With the study of adsorption in HSE06+D4 (starting from r²SCAN's structures), we obtain for the (101) surface of Y5NiS4 [C2/m] a ΔE_ads of H (HSE06-D4) of -1.13 eV, a CO adsorption energy (HSE06+D4) of -2.51 eV and a hydrogen adsorption energy minus CO adsorption energy from HSE06 with the D4 dispersion correction of 1.38 eV.
With r²SCAN, we obtain for the (011) facet of IrGe [Pnma] (remark: on (011), nearest to Ir) a r2SCAN activation energy for H2 dissociation from the gas phase of 0.092 eV and a DFT-r2SCAN transition-state energy for bond cleavage in H2 of 0.09 eV.
Calculations on Ag2CuTaTe4 [P-42m] with the study of doping limits (r²SCAN+rVV10, against HSE06's band edges) yield an n-type doping limit below the CBM of 0.59 eV and a p-type doping limit relative to the valence band maximum of -0.05 eV.
Calculations on copper vanadium telluride [P-43m] with HSE06 yield a total magnetic moment per atom of 0.00 μB per atom.
With DD-r²SCANH with spin-orbit coupling, we obtain for Sr2P2S6 [P21/c] a calculated electronic band gap of 5.05 eV.
With r²SCAN, we obtain for BaMn2Ge2 [I4/mmm] a shear modulus G of 46 GPa and an elastic modulus (E) of 109 GPa.
With HSEsol, we obtain for MoBe8Sn4Si3As16 [I-4] a volume per atom of 20.2 Å³/atom.
With r²SCAN, we obtain for YSc3O6 [Ia-3] a shear modulus G of 79 GPa and an elastic modulus (E) of 207 GPa.
Calculations on the (111) facet of Y3VO6 [Ia-3] (on: cation) with r²SCAN+U (remark: with the H2O split) yield an Ead of H2O on a metal(loid) cation of -2.54 eV.
With r²SCAN, we obtain for Pd7InGe2 [I4/mmm] a total magnetic moment per atom of 0.00 μB per atom.
Calculations on Ba3InAs3 [Pnma] with r²SCAN+rVV10 yield a density ρ of 5.36 g/cc, an E_hull (compound itself excluded from the hull) of -36 meV per atom and a cohesion energy of 3.88 eV per atom.
With r²SCAN, we obtain for Pd2Te3 [R-3m] a density ρ of 8.18 g/cc, an E_hull (compound itself excluded from the hull) of 23 meV per atom, a cohesion energy of 3.33 eV per atom and a DOS(EF) of 0.37 per eV per atom.
Calculations on Ca3Au2Cd3 [P-62m] with r²SCAN yield a formation energy of -0.57 eV per atom.
With r²SCAN, we obtain for Sr5Au2O8 [I4/mmm] a formation energy of -2.20 eV per atom.
Calculations on PbMg12Cd3Te16 [I-43m] with r²SCAN yield a r2SCAN electronic dielectric constant of 5.65.
Calculations on Ruddlesden–Popper KLaTiO4 with TASK yield an excess of the minimum direct energy gap over Eg (DFT, TASK functional) of 0.09 eV.
Calculations on ordered Cd0.8Zn0.2Se [R3m] with HSE06 yield a calculated electronic band gap of 1.57 eV.
With r²SCAN, we obtain for Ba2CuS3 [Immm] a bulk modulus B0 of 50 GPa.
With r²SCAN+rVV10, we obtain for ordered InSb0.25As0.75 [P-43m] a shear modulus G of 26 GPa and an elastic modulus (E) of 68 GPa.
With r²SCAN+rVV10, we obtain for the (010) surface of Sr2TaN3 [C2/c] a specific surface energy of 0.90 J/m2.
Calculations on Pt5Cu4Ge [P4/m] with r²SCAN yield a bulk modulus B0 of 214 GPa.
Experimentally, Cd0.2Zn0.8Se (alloy, zincblende, F-43m) has a band gap of 2.37 eV (film, 300 K, spectroscopic ellipsometry). Calculations on ordered Cd0.2Zn0.8Se [I-4m2] with HSE06 yield a calculated smallest direct gap of 2.16 eV and a calculated band gap including spin-orbit coupling of 2.02 eV.
With r²SCAN, we obtain for the (10-10) facet of La3AgSnS7 [P6_3] a valence band maximum below the vacuum level of 5.82 eV.
With r²SCAN, we obtain for Ba6Sb3O2 [C2/m] a volume per atom of 37.3 Å³/atom.